CsBr [Pm-3m, cubic], in the TlBr lattice by PBEsol -> calculated direct band gap 5.080 eV; vs observed: unstrained CsBr (CsCl type, Pm-3m): band gap = 7.3 eV (mostly low-temperature values)
NaLiClBr [R3m], -1.5% uniaxial strain along [0001] by PBE -> volume per atom 21.9 Å³/atom
MgInAlO4 [R3m, rhombohedral], external pressure of 4.5 GPa by PBEsol+D3(BJ) -> calculated direct band gap 2.780 eV
2H-WSe2, -0.8% [1-100] uniaxial strain by MACE-MPA-0+D3(BJ) (machine-learned potential) -> strain-induced change in total energy 0.781 meV per atom, σ_uniaxial (tensile > 0) -1.536 GPa
ordered Ge0.8Si0.2 [Imma, orthorhombic], (001) in-plane biaxial strain of +3% by PBEsol (remark: doubtful) -> strain-induced change in total energy 15.04 meV per atom
SnReS3Se [P3m1, trigonal], external pressure of 1.5 GPa by HSEsol -> net spin moment 0.50 μ_B/atom
La2NiAlO6 [P4/mmm, tetragonal] by PET-OMat-S (machine-learned potential) (remark: without LO-TO splitting) -> top zone-centre optical mode 653 cm-1
Ge2HfN4 [Pm, monoclinic], (010) in-plane biaxial strain of +4.5% by PBEsol -> lattice parameter along the a axis 8.471 Å, lattice parameter b 3.133 Å, c 8.679 Å, theoretical density 6.096 g cm⁻³, mean NN distance 1.915 Å, minimum first-shell distance around N 1.884 Å
GeSi2O6 [C2, monoclinic] by WC -> calculated direct band gap 4.732 eV
CoSe [P6_3/mmc, hexagonal], under uniaxial strain of -3.6% in the [0001] direction, other dimensions fixed by r²SCAN (remark: doubtful) -> Fermi velocity averaged over the Fermi surface 3.054 10⁵ m/s
ScFeGe [P-62m, hexagonal], -1.6% [0001] uniaxial strain by PBE -> mean density of states in a window of roughly ±0.2 eV centred on EF 1.049 states/eV per atom, near-EF spin polarization -50.02 %, highest spin moment of any atom 1.906 Bohr magnetons, strain-induced change in total energy 1.619 meV per atom, σ_uniaxial (tensile > 0) -1.644 GPa; vs observed: unstrained ScFeGe (hexagonal Fe2P-type, P-62m): ordered moment = 0.53 μB (single crystal, for Fe, 4 K, single-crystal neutron diffraction)
LaYB6C6 [R3m, rhombohedral] by rev-vdW-DF2 -> calculated energy band gap 0.00 eV
ordered Ba0.5Ca0.5NbO3 [P4/mmm, tetragonal], (001) in-plane biaxial strain of -1.5% by PBEsol -> lattice parameter along the a axis 3.967 Å, c 8.123 Å, theoretical density 5.966 g cm⁻³, mean NN distance 2.155 Å, minimum first-shell distance around Ca 2.781 Å, distance from Ca to its farthest first-shell neighbor 2.805 Å
AgInTe2 [R-3m, rhombohedral] by PET-MAD-S 1.6 (machine-learned potential) -> bulk modulus B0 49 GPa; vs observed: AgInTe2 (chalcopyrite, I-42d): bulk modulus = 29.6 GPa
FePtCo6 [P4/mmm, tetragonal], under +1.8% shear between [001] and [100] by PBEsol -> net spin moment 1.60 μ_B/atom
In2SbBi [P4mm], +2.25% uniaxial strain along [100] by PBE+D3(BJ) -> volume per atom 28.5 Å³/atom